Simulation summary

orthorhombic ordered Ga$_{1.5}$Al$_{0.5}$O$_3$ (Pna2$_1$) by HSE06 => calculated band gap 4.74 eV; vs experimental value: Ga1.5Al0.5O3 (alloy, monoclinic beta, C2/m): band gap = 5.15 eV (film, XPS energy loss onset)
orthorhombic Lu$_2$Se$_3$ (Fddd) by HSE06 => calculated minimum vertical gap between the valence and conduction bands 1.99 eV
tetragonal VNa$_2$KO$_4$ (I$\bar{4}$2m) by r2SCAN => net magnetization 0.00 μB/atom
tetragonal VTaO$_5$ (P4/nmm) by PBEsol => formation energy -2.63 eV/atom
D011 Al$_3$Ni, interstitial hydrogen ($\mathrm{H_{i}}$) by r2SCAN => E$_b$ of one added H atom -0.65 eV, ΔV$_{rel}$(H_i) 4.4 Å^3, change in total magnetization of the cell upon insertion of one H atom 0.00 Bohr magnetons
orthorhombic BaOHBr (Pnma) by r2SCAN+rVV10 => net magnetization 0.00 μB/atom
Mg-based ZIF with H at ring position 2 and Cl at ring positions 4 and 5 by our DFT code (PBE-D4) => bulk modulus B 3.91 GPa, static dielectric constant (k value) 2.33, largest cavity diameter 8.68 Å
Ba4Ge4H (Pmm2) by r2SCAN+rVV10 => net magnetization 0.00 μB/atom
hexagonal Zn$_2$Pt$_3$La (P6/mmm) by r2SCAN => V/N 18.0 Å³ per atom
trigonal Zr$_2$Sb$_2$S$_7$ (P$\bar{3}$m1), neutral sulfur monovacancy ($\mathrm{V_{S}}$), S-rich by r2SCAN+rVV10 => formation energy E$_f$ 1.13 eV
GaSb–AlSb alloy (40% AlSb) doped with Zn to 10^18.9 cm⁻³, grown at 440 °C, anion share 0.5 and a hydrogen partial pressure of 10^−3 bar, with a post-growth anneal at 350 °C by HSE (33% exact exchange) defect energies in mass action => log10 p (cm^-3) 18.90, log₁₀ of the solute saturation concentration in cm⁻³ 19.97, thermodynamic supersaturation -0.350 eV
HoIr2Si2 (P4/nmm) by r2SCAN => V/N 16.4 Å³ per atom
trigonal AlGaNi$_2$Si (P3m1) by r2SCAN => net magnetization 0.00 μB/atom
rhombohedral AlSc$_3$O$_6$ (R$\bar{3}$) by PBE0 => net magnetization 0.00 μB/atom
cubic ordered Ga$_{0.375}$Al$_{0.625}$ (Im$\bar{3}$m), (110) surface by r2SCAN+rVV10 => γ$_{surf}$ 0.93 J/m2
B2 RuTi (Pm$\bar{3}$m), (100) surface by r2SCAN+rVV10 => electron work function 3.27 eV
tetragonal TaAlO$_4$ (I4$_1$md) by DD-r2SCANH with spin-orbit coupling => DD-r2SCANH minimum direct gap minus fundamental gap 0.01 eV
hexagonal Ag$_2$Ba (P6/mmm), (11$\bar{2}$2) surface by r2SCAN => γ$_{surf}$ 0.57 J/m2
TbCuAs2 (P4/nmm) by r2SCAN (remark: 4f moments left out) => net magnetization 0.00 μB/atom
Pr3PtP2 (Cmcm) by r2SCAN => energy relative to competing phases 30 meV/atom, N(E$_F$) 0.38 per eV per atom
half-Heusler PbAuLa, (100) surface by r2SCAN => ionization energy 3.55 eV
cubic MnSrO$_3$ (Pm$\bar{3}$m) by harmonic phonons (r2SCAN+U, with PBE+U's Born charges) => minimum Γ-point optical phonon frequency using r2SCAN with a Hubbard U correction (imaginary modes negative) 181 cm^-1, highest zone-centre mode frequency from r²SCAN+U, neglecting LO–TO splitting 500 cm^-1, wavenumber of the softest cell-doubling mode from r²SCAN+U (negative when imaginary) 31 cm^-1, r2SCAN+U most negative phonon frequency (0 if no imaginary modes) 0 cm^-1, maximum phonon frequency (r2SCAN+U) 796 cm^-1, average phonon frequency (r2SCAN+U) 327 cm^-1; vs experimental value: highest zone-centre phonon = 508 cm⁻¹ (polycrystal, 95.8% dense, 80 K, Raman)
hexagonal Mo$_2$MgCN$_2$ (P6$_3$/mmc) by r2SCAN => V/N 9.9 Å³ per atom
CuAlO2, doped with 10^17.1 cm⁻³ Mg, grown at 1100 °C with anion share 0.62 and copper share 1 by VASP (PBEsol) => log10 of the compensating charge density in cm⁻³ 15.52, thermodynamic supersaturation -1.80 eV